Calculated properties

## Ga3VO6 (C2/m)
r2SCAN+U results
remark: the magnetic order is undecided
total magnetic moment per atom: 0.20 μB/atom

## MgSb2O6 (P42/mnm)
DFT-HSE06 results
calculated smallest direct gap: 3.20 eV
experiment: optical gap = 4.3 eV (powder, optical)

## Ca3CrO4 (Pmmm)
DFT-r2SCAN results
largest atom-resolved magnetic moment: 2.52 μB
magnetization: 0.00 T
energy of the lowest non-ferromagnetic order relative to the ferromagnetic state: -322.4 meV per magnetic atom

## AlOsO4 (P-1)
DFT-r2SCAN results
largest atom-resolved magnetic moment: 0.89 μB
magnetization: 0.00 T

## Mg3Pd3Bi4 (R3m), NM calculation
r2SCAN+rVV10 results
enthalpy of formation: -0.37 eV per atom

## Nb4Si (P2_1/m)
DFT-PBEsol results
total magnetic moment per atom: 0.00 μB/atom

## La2Mo2O7 (I4_1/a)
r2SCAN+U results
enthalpy of formation: -2.92 eV per atom

## Mn5Co2Al (P4/mmm), (112) surface
DFT-r2SCAN results
surface energy γ: 2.08 J m-2

## Bi2GeS5 (R-3m)
r2SCAN+rVV10 results
total magnetic moment per atom: 0.00 μB/atom

## Sc3HfFe2Co2Sn4 (Pm)
DFT-r2SCAN results
enthalpy of formation: -0.35 eV per atom

## AgScMoO5 (Cmce)
DFT-r2SCAN results
D_calc: 4.01 g/cm^3
energy above the convex hull of competing phases: 21 meV atom⁻¹
cohesive energy (E_coh): 5.65 eV per atom

## YAl3N4 (P3m1)
DFT-r2SCAN results
cell volume per atom: 11.7 Å^3/atom

## Mg2HfV (P4/m)
DFT-r2SCAN results
total magnetic moment per atom: 0.00 μB/atom

## LuWN3 (Pnma)
DFT-r2SCAN results
calculated band gap: 0.00 eV

## MnCoAl2 (P4/mmm)
DFT-r2SCAN results
enthalpy of formation: -0.41 eV per atom

## LiGa2AsSe2 (I-4m2)
DFT-r2SCAN results
cell volume per atom: 23.1 Å^3/atom